Calculated properties

According to GGA-PBEsol, Ta2WMo2C5 in P3m1 has a calculated electronic band gap of 0.00 eV. At the GW (G0W0@PBE) level, ordered AlTe0.5Se0.5 in R3m shows a calculated electronic band gap of 1.57 eV. In experiments on unstrained NNaO2 (Imm2), the optical gap is 3.14 eV (single crystal, 298 K, approximate, optical absorption edge). At the HSE06@PBE level, ferroelectric NNaO2 (+1.6% [010] uniaxial strain) shows a calculated electronic band gap of 4.42 eV. According to GGA-PBEsol, Pd3Nb2Se8 in Pbam (-1.2% uniaxial strain along [100]) has a calculated electronic band gap of 0.43 eV. At the GW (G0W0@PBE) level, ordered Hf0.5Zr0.5O2 in P-4m2 (-1% [001] uniaxial strain) shows a calculated electronic band gap of 5.75 eV. When unstrained Al2Y (Fd-3m) is measured, the band gap is 0 eV (a metal, no gap). At the r2SCAN meta-GGA level, Al2Y in Fd-3m ((001)-plane biaxial strain: +1%) shows a calculated electronic band gap of 0.00 eV. According to HSEsol, BaCaO6Sn2 in P4/mmm has a calculated electronic band gap of 2.86 eV. At the DFT-LDA level, CuPbS2 in P4/mmm shows a calculated electronic band gap of 0.00 eV. At the PBE0@PBE level, BiBrCl5Cs2In in I4mm (-0.75% [001] uniaxial strain) (remark: doubtful: the k-points may have missed a band edge, or a crossing of bands) shows a calculated electronic band gap of 2.49 eV. According to HSE06 hybrid DFT, ordered ZnS0.5Se0.5 in P-4m2 has a calculated electronic band gap of 2.63 eV. At the HSE06@PBE level, O3PdSr2 in Immm shows a calculated electronic band gap of 1.94 eV. At the GGA-PBE level, InN3Sc2 in C2/m (C2/m-ordered, unlike-pair fraction 50%) shows a calculated electronic band gap of 1.00 eV. At the r2SCAN meta-GGA level, Ba2TiSnO6 in Pmm2 shows a calculated electronic band gap of 2.68 eV. According to HSE06 hybrid DFT, CdHgSSe in P3m1 has a calculated electronic band gap of 0.73 eV. According to r2SCAN meta-GGA, MgHfHg6 in P-6m2 (-0.75% uniaxial strain along [0001]) has a calculated electronic band gap of 0.00 eV. In experiments on MgZnO2 (alloy, P63mc), the band gap is 4.5 eV (film). At the HSE06@PBE level, MgZnO2 in P4/mmm (+0.75% biaxial strain in the (001) plane) shows a calculated electronic band gap of 3.39 eV. According to GGA-PBEsol, an isolated sheet of SSeSn has a calculated electronic band gap of 0.90 eV. At the DFT-LDA level, Al2Pt8Te in P4/mmm shows a calculated electronic band gap of 0.00 eV. At the r2SCAN meta-GGA level, C2NbW in R-3m (keeping the CrNbC2 lattice) shows a calculated electronic band gap of 0.00 eV. At the r2SCAN meta-GGA level, Ge2SbScTe5 in P3m1 (under 6 GPa) shows a calculated electronic band gap of 0.00 eV. According to GW (G0W0@PBE), cubic Ca3Cl3P has a calculated electronic band gap of 3.45 eV. According to HSEsol, shandite (Ni3Pb2S2) has a calculated electronic band gap of 0.00 eV. As measured, unstrained BaO3Ti (P4mm) has a band gap of 3.05 eV (ceramic, 298 K). According to GW (G0W0@PBE), orthorhombic BaO3Ti ((010)-plane biaxial strain: -1.5%) has a calculated electronic band gap of 3.96 eV. At the GW (G0W0@PBE) level, ScInN2 in R-3m (-2% biaxial strain in the (0001) plane) shows a calculated electronic band gap of 2.74 eV.